DFT results

B2NP (P3m1)
functional: HSEsol
frequency of the lowest Γ-point optical mode (negative values denote imaginary frequencies): 283.8 1/cm

WP2 (Cmc21), +1% biaxial strain in the (100) plane
functional: DFT-HSE06
theoretical Eg: 0.00 eV
observed: unstrained WP2 (Cmc21): band gap 0 eV (a metal, no gap)

Ta2CoAl3 intermetallic (#166)
functional: DFT-r2SCAN
density of states N(E) averaged over approximately EF ± 0.2 eV: 0.747 states/eV per atom

2H-SnS2 (#164), 4.5 GPa
functional: r²SCAN+D3(BJ)
remark: doubtful: two programs disagree under rev-vdW-DF2
c-axis κ_lat at 300 K: 5.762 W/(m K)
observed: SnS2 (P-3m1): thermal conductivity 3.45 W/(m K) (nanostructure, 16 nm, in the basal plane, 295 K, microfabricated thermoelectric measurement platform)

Al1 As1 Cd1 Se1 (#160)
functional: M06-2X
theoretical Eg: 4.24 eV

C1 Hf2 O1 (#123)
functional: DFT-r2SCAN
remark: without LO-TO splitting
highest-frequency Γ mode without LO–TO splitting: 539 1/cm

hafnium niobium oxide HfNb2O7 (#205), 4 GPa
functional: DFT-PBEsol
remark: without LO-TO splitting
highest-frequency Γ mode without LO–TO splitting: 1000 1/cm

Na2RbPS4 (I-42m)
functional: DFT-HSE06
theoretical min. direct gap: 3.832 eV

Zr2CrZn3 intermetallic (#166)
functional: optB86b-vdW
remark: doubtful: it includes the strain energy of another functional's geometry
formation energy from the elements: -0.14 eV per atom

yttrium scandium gallium nitride Y3Sc2Ga2N7 (#166)
functional: PET-MAD-S 1.6 (machine-learned potential)
frequency of the lowest Γ-point optical mode (negative values denote imaginary frequencies): 59.51 1/cm

HfNi2Si2 (I4/mmm), -2% uniaxial strain along [001]
functional: DFT-PBEsol
out-of-plane (c-axis) ρλ product: 7.177 10⁻¹⁶ Ω m²
energy difference ΔE with respect to the unstrained lattice: 2.643 meV/atom
uniaxial stress (+ tensile, − compressive): -3.356 GPa

Bi1 Ga1 O6 Te1 (#149)
functional: RPA@r²SCAN
formation energy from the elements: -1.52 eV per atom

LaY2In3 intermetallic (#123)
functional: DFT-r2SCAN
mean atomic volume: 27.9 Å³ per atom

Cu1 Eu1 F1 S1 (#129)
functional: DFT-PBEsol
total magnetic moment per atom: 1.75 μB per atom

Al1 F4 Ga3 O4 (#187)
functional: DFT-HSE06
mean atomic volume: 11.4 Å³ per atom

Br1 F2 K1 (#194)
functional: DFT-HSE06
remark: without LO-TO splitting
highest-frequency Γ mode without LO–TO splitting: 518 1/cm